Computed values

BEEF-vdW predicts that CrCu3 (space group Pm-3m) (remark: not the ground state) has a net moment of 1.1 μB per atom.
DFT-PBEsol gives NiSbO2 (space group C222_1) (magnetic moments reversed on every other (001) plane) a net moment of 0.0 μB per atom.
DFT-PBEsol gives iron monosilicide (space group P2_1/c) (under uniaxial strain of +1.6% in the [100] direction) a net moment of 0.4 μB per atom. As measured, unstrained FeSi (phase not stated) has a saturation moment per atom of 0.1 μB (5 K, disordered alloy, per Fe atom, magnetisation measurements).
DFT-HSE06 gives IrNi5 (space group P-62m) (+1.5% biaxial strain in the (0001) plane, other dimensions held) a net moment of 0.8 μB per atom.
DFT-PBEsol predicts that GdNiGa4Ge2 (space group R-3m) has a net moment of 0.9 μB per atom.
DFT-r2SCAN predicts that D03 Fe3Ge has a net moment of 1.8 μB per atom. In experiments on it, the saturation moment per atom is 1.323 μB (saturation magnetisation).
optB86b-vdW predicts that VNi7 (space group Fm-3m) has a net moment of 0.2 μB per atom.
optPBE-vdW gives Mn2Ge (space group P6_3/mmc) (biaxially strained by +0.75% in the (0001) plane) a net moment of 1.3 μB per atom.
DFT-HSE06 predicts that AgMnSi (space group P4/nmm) has a net moment of 1.2 μB per atom.
OFR2 predicts that MnS6F2 (space group C2/m) has a net moment of 0.6 μB per atom.
DFT-PBEsol gives Mn5B2Ga (space group I4/mcm) a net moment of 0.8 μB per atom.
DFT-r2SCAN gives Pb2NiO3F (space group P4/nmm) a net moment of 0.1 μB per atom.
GAM predicts that Co6Fe3Al2In (space group Immm) has a net moment of 1.3 μB per atom.
PBEsol+SOC predicts that L10 CoPt (space group P4/mmm) (+0.5% uniaxial strain along [001]) has a net moment of 1.1 μB per atom. Experimentally, unstrained CoPt (P4/mmm) has a net moment of 1.2 μB/atom.
DFT-PBEsol gives Fe5Si (space group P-62m) (lattice fixed to that of Ni5Si) a net moment of 0.7 μB per atom.
DFT-r2SCAN gives MnBiAsO5 (space group P-1) a net moment of 0.0 μB per atom.
SCAN gives Co7Al (space group Fm-3m) a net moment of 1.4 μB per atom.
WC gives Y3Co2Zn (space group P4/mmm) a net moment of 0.1 μB per atom.
DFT-r2SCAN predicts that BaMn4O7 (space group P6_3/m) (remark: not the ground state) has a net moment of 1.3 μB per atom.
DFT-r2SCAN predicts that distrontium iridium tetroxide (space group P4/mmm) has a net moment of 0.0 μB per atom. Experiment gives Sr2IrO4 (K2NiF4 type) a saturation moment per atom of 0.02 μB (in a saturating field, weak ferromagnetism of canted antiferromagnet, isothermal magnetisation).
vdW-DF2 predicts that V2MoO6 (space group P-31m) has a net moment of 0.4 μB per atom.
r²SCAN-L predicts that manganese monogermanide (space group Pm-3m) has a net moment of 0.5 μB per atom. In experiments on MnGe (B20, P213), the saturation moment per atom is 0.95 μB (in a saturating field, 5 K, approximate; field-induced technical saturation above about 13 T, helimagnet, magnetization curves).
HISS predicts that VSn4Te10 (space group P-3m1) (under uniaxial strain of -3% in the [11-20] direction) has a net moment of 0.1 μB per atom.
TM gives HfTiVTe6 (space group P3m1) a net moment of 0.1 μB per atom.
OFR2 predicts that Bi2FeAlO6 (space group P4/mmm) has a net moment of 0.1 μB per atom.
DFT-PBEsol predicts that URhIn (space group P-62m) has a net moment of 0.6 μB per atom.
TPSS predicts that SnReMoS6 (space group P3m1) has a net moment of 0.1 μB per atom.
DFT-HSE06 gives C10H22MnN4O16P4 (space group P-1) a net moment of 0.1 μB per atom.
AM05 predicts that NbMn2Ga (space group Fm-3m) (magnetic moments reversed on every other (001) plane) has a net moment of 0.0 μB per atom.
WC gives FeCo4Pt (space group F-43m) a net moment of 1.7 μB per atom.
PBEsol+SOC gives FeNi5 (space group P-62m) a net moment of 0.9 μB per atom.
DFT-HSE06 predicts that Co2Pt2Ni3 (space group C2/m) (remark: doubtful: it relaxed to a cell whose proportions differ from the given one's by over 8%) has a net moment of 1.1 μB per atom.